Calculated properties

- Cu<sub>2</sub>CdSnSeTe<sub>3</sub> (space group Cm, monoclinic), ε_[010] = +1.5%, uniaxial: DFT-r2SCAN longest Se bond length in the first coordination shell 2.690 Å, average lateral strain -0.459 %
- I<sub>8</sub>BrCl<sub>3</sub> (space group P1, triclinic): r2SCAN+D3(BJ) (remark: doubtful: it relaxed to a cell whose proportions differ from the given one's by over 8%) mean atomic volume 39.0 A^3/atom
- CoAsO<sub>4</sub> (space group C2/m, monoclinic): r2SCAN+rVV10 mean atomic volume 10.2 A^3/atom
- cubic antiperovskite Ca<sub>3</sub>GeO (space group Pm-3m, cubic), ε_[001] = -0.75%, uniaxial: PET-OMat-S (machine-learned potential) (remark: without LO-TO splitting) highest-frequency Γ mode without LO–TO splitting 341 1/cm
- SrInN (space group P4/nmm, tetragonal): PET-OMAD-S (machine-learned potential) mean atomic volume 20.3 A^3/atom
- K2NiF4-type Ca<sub>2</sub>SiO<sub>4</sub>, under biaxial strain of +1% in the (100) plane: r2SCAN+D4 mean atomic volume 10.6 A^3/atom; vs experiment: unstrained Ca2SiO4 (P21/c): volume = 12.36 Å³/atom (diffraction)
- Ga<sub>2</sub>SSe<sub>2</sub> (space group I4<sub>1</sub>md, tetragonal): DFT-PBEsol computed direct band gap 1.775 eV
- Sb<sub>2</sub>Se<sub>2</sub>Te (space group R3m, rhombohedral): SevenNet-l3i5+D3(BJ) (machine-learned potential) lowest optical-branch frequency at the BZ center (negative for an imaginary mode) 42.51 1/cm